DFT results

HSE06 hybrid DFT run on ordered GaP₀.₇₅Sb₀.₂₅ [I4̄2m] finished: unit-cell parameter a = 5.624 Å, c-axis length = 11.22 Å, mass density = 4.620 g/cm^3, average distance from each atom to its closest neighbor = 2.400 Å
r²SCAN+rVV10 run on MnN₂Se₂ [P3̄m1] finished: unit-cell parameter a = 3.531 Å, c-axis length = 9.908 Å, mass density = 3.738 g/cm^3, average distance from each atom to its closest neighbor = 1.929 Å, shortest center-to-vertex distance in the N coordination polyhedron = 1.108 Å, distance from nitrogen to the furthest atom in its first coordination sphere = 1.108 Å
r2SCAN meta-GGA run on molybdenum monoboride [I4₁/amd], at p = 2 GPa finished: unit-cell parameter a = 3.109 Å, c-axis length = 16.93 Å, mass density = 8.666 g/cm^3, average distance from each atom to its closest neighbor = 2.085 Å, shortest center-to-vertex distance in the Mo coordination polyhedron = 2.309 Å, distance from molybdenum to the furthest atom in its first coordination sphere = 2.503 Å; vs lab value: MoB (MoB type, I41/amd) at ambient pressure: a = 3.11 Å; MoB (α, I41/amd) at ambient pressure: density = 8.8 g/cm³
r2SCAN meta-GGA run on ZnAlPSe [R3m] finished: unit-cell parameter a = 3.924 Å, c-axis length = 19.34 Å, mass density = 3.909 g/cm^3, average distance from each atom to its closest neighbor = 2.371 Å
r²SCAN+rVV10 run on Si₂C₃ [R3m] finished: unit-cell parameter a = 2.806 Å, c-axis length = 42.61 Å, mass density = 3.162 g/cm^3, average distance from each atom to its closest neighbor = 1.730 Å, shortest center-to-vertex distance in the C coordination polyhedron = 1.543 Å, distance from carbon to the furthest atom in its first coordination sphere = 1.891 Å
rev-vdW-DF2 run on gallium chloride [P2₁/c], at p = 8 GPa finished: unit-cell parameter a = 5.519 Å, unit cell dimension b = 9.533 Å, c-axis length = 5.919 Å, mass density = 3.763 g/cm^3, average distance from each atom to its closest neighbor = 2.178 Å, ⟨dNN⟩ (Ga site, 4-fold coordination) = 2.245 Å; vs lab value: GaCl3 (phase not stated) at ambient pressure: density = 2.47 g/cm³ (solid)
r2SCAN meta-GGA run on TiTaCu5Pt [Pmm2], -1.2% biaxial strain in the (001) plane finished: unit-cell parameter a = 2.642 Å, unit cell dimension b = 4.344 Å, c-axis length = 9.370 Å, mass density = 11.45 g/cm^3, average distance from each atom to its closest neighbor = 2.617 Å, shortest center-to-vertex distance in the Ta coordination polyhedron = 2.642 Å
rev-vdW-DF2 run on WInOBr4 [C2/m], -3% biaxial strain in the (100) plane finished: unit-cell parameter a = 13.13 Å, unit cell dimension b = 3.694 Å, c-axis length = 7.483 Å, mass density = 6.069 g/cm^3, average distance from each atom to its closest neighbor = 2.434 Å, shortest center-to-vertex distance in the W coordination polyhedron = 1.847 Å
r2SCAN meta-GGA run on α-MnMoO4-type chromium(III) vanadate, at p = 3 GPa finished: unit-cell parameter a = 9.739 Å, unit cell dimension b = 8.784 Å, c-axis length = 6.800 Å, mass density = 4.001 g/cm^3, average distance from each atom to its closest neighbor = 1.742 Å, shortest center-to-vertex distance in the Cr coordination polyhedron = 1.892 Å
r2SCAN meta-GGA run on gallium(III) hydride [R3̄c], at p = 10 GPa finished: unit-cell parameter a = 4.164 Å, c-axis length = 11.47 Å, mass density = 4.209 g/cm^3, average distance from each atom to its closest neighbor = 1.699 Å, ⟨dNN⟩ (Ga site, 6-fold coordination) = 1.699 Å
DFT (PBEsol) run on lead(II) zirconate [Amm2] finished: unit-cell parameter a = 4.106 Å, unit cell dimension b = 5.853 Å, c-axis length = 5.985 Å, mass density = 8.000 g/cm^3, average distance from each atom to its closest neighbor = 2.088 Å; vs lab value: a = 4.134, b = 5.89, c = 5.897 Å (diffraction, on the paper's own axes); PbZrO3 (Pbam): density = 8.3 g/cm³
HSE06+D3 run on BS [P-3m1] finished: unit-cell parameter a = 3.027 Å, c-axis length = 7.035 Å, mass density = 2.550 g/cm^3, average distance from each atom to its closest neighbor = 1.817 Å
HSE06 hybrid DFT run on Mg₂YAsO₆ [R3], ordered R3 structure with 100% unlike-atom pairs finished: unit-cell parameter a = 5.178 Å, c-axis length = 13.98 Å, mass density = 4.732 g/cm^3, average distance from each atom to its closest neighbor = 1.917 Å
r2SCAN meta-GGA run on Tl₂GeSe₃ [P1̄], under biaxial strain of +0.75% in the (001) plane finished: unit-cell parameter a = 7.053 Å, unit cell dimension b = 7.122 Å, c-axis length = 8.777 Å, mass density = 6.463 g/cm^3, average distance from each atom to its closest neighbor = 2.610 Å, shortest center-to-vertex distance in the Ge coordination polyhedron = 2.317 Å; vs lab value: Tl2GeSe3 (P-1): a = 6.925, b = 6.934, c = 8.771 Å (X-ray diffraction, on the paper's own axes); unstrained Tl2GeSe3 (triclinic, P-1): density = 6.81 g/cm³ (X-ray density)
DFT (PBEsol) run on AgFe2SbTe4 [Aem2], +2.4% biaxial strain in the (001) plane finished: unit-cell parameter a = 8.913 Å, unit cell dimension b = 8.991 Å, c-axis length = 11.69 Å, mass density = 6.037 g/cm^3, average distance from each atom to its closest neighbor = 2.584 Å, shortest center-to-vertex distance in the Fe coordination polyhedron = 2.509 Å
r²SCAN+D3(BJ) run on C₆H₆O₄ [P2₁] finished: unit-cell parameter a = 5.582 Å, unit cell dimension b = 7.028 Å, c-axis length = 7.523 Å, mass density = 1.613 g/cm^3, average distance from each atom to its closest neighbor = 1.163 Å, interaxial angle β in the conventional cell = 97.55 °; vs lab value: a = 5.753, b = 7.029, c = 7.815 Å (single crystal, 173 K, single-crystal X-ray diffraction, on the paper's own axes)
DFT (PBEsol) run on NiGeF4 [Pmn21] finished: unit-cell parameter a = 5.386 Å, mass density = 4.301 g/cm^3, average distance from each atom to its closest neighbor = 1.966 Å
r2SCAN meta-GGA run on B19 TiPd [Pmma], +0.5% uniaxial deformation along [001] finished: unit-cell parameter a = 4.550 Å, unit cell dimension b = 2.776 Å, c-axis length = 4.899 Å, mass density = 8.281 g/cm^3, average distance from each atom to its closest neighbor = 2.718 Å, shortest center-to-vertex distance in the Ti coordination polyhedron = 2.718 Å; vs lab value: TiPd (Pmma): a = 4.55 Å (powder, X-ray diffraction, on the paper's own axes)
DFT (PBEsol) run on Sn₃Ge₃S₂Te₄ [Pm] finished: unit-cell parameter a = 7.393 Å, unit cell dimension b = 4.179 Å, c-axis length = 10.37 Å, mass density = 5.950 g/cm^3, average distance from each atom to its closest neighbor = 2.738 Å, interaxial angle β in the conventional cell = 90.54 °
r2SCAN meta-GGA run on Ti₄RuAu [P4/mmm], +2.4% uniaxial deformation along [001] finished: unit-cell parameter a = 3.020 Å, c-axis length = 10.70 Å, mass density = 8.333 g/cm^3, average distance from each atom to its closest neighbor = 2.746 Å, shortest center-to-vertex distance in the Ru coordination polyhedron = 2.644 Å, distance from ruthenium to the furthest atom in its first coordination sphere = 2.644 Å
r²SCAN+D3(BJ) run on C2H4Sb4 [P21/c], -1% biaxial strain in the (010) plane finished: unit-cell parameter a = 3.585 Å, unit cell dimension b = 16.63 Å, c-axis length = 12.21 Å, mass density = 4.849 g/cm^3, average distance from each atom to its closest neighbor = 1.908 Å, shortest center-to-vertex distance in the C coordination polyhedron = 2.135 Å
r2SCAN meta-GGA run on Co6Mg3Al2Si [Immm], at 3 GPa finished: unit-cell parameter a = 4.031 Å, unit cell dimension b = 5.704 Å, c-axis length = 12.09 Å, mass density = 6.078 g/cm^3, average distance from each atom to its closest neighbor = 2.434 Å, shortest center-to-vertex distance in the Mg coordination polyhedron = 2.447 Å
HSE06 hybrid DFT run on ordered Cd₀.₃₇₅Zn₀.₆₂₅S₀.₇₅Te₀.₂₅ [P3m1], under biaxial strain of -0.8% in the (0001) plane finished: unit-cell parameter a = 4.055 Å, c-axis length = 26.91 Å, mass density = 4.819 g/cm^3, average distance from each atom to its closest neighbor = 2.426 Å, shortest center-to-vertex distance in the Te coordination polyhedron = 2.576 Å, distance from tellurium to the furthest atom in its first coordination sphere = 2.811 Å
r²SCAN+D3(BJ) run on C₁₂H₁₂Cl₄AuN₂ [P1̄], at p = 2 GPa finished: unit-cell parameter a = 6.441 Å, unit cell dimension b = 7.222 Å, c-axis length = 8.075 Å, mass density = 2.655 g/cm^3, average distance from each atom to its closest neighbor = 1.300 Å, shortest center-to-vertex distance in the C coordination polyhedron = 1.077 Å